First-principles data

antifluorite Li₂Se in Fm3̄m by PBEsol => atomic volume 17.5 Å³/atom; vs experiment: volume = 18.05 Å³/atom (diffraction)
cubic GaN by GLLB-SC => calculated VBM–CBM gap 3.01 eV; vs experiment: band gap = 3.23 eV (β, 300 K, direct)
rhombohedral LaAlO₃ by PBEsol (remark: doubtful: the differences between the cells may be largely numerical noise or rounding) => softest optical mode frequency at q = 0 (negative if unstable) 25.28 cm⁻¹
TaV₃ in Fm3̄m by PBE => mean density of states in a window of roughly ±0.4 eV centred on EF 1.565 states/eV per atom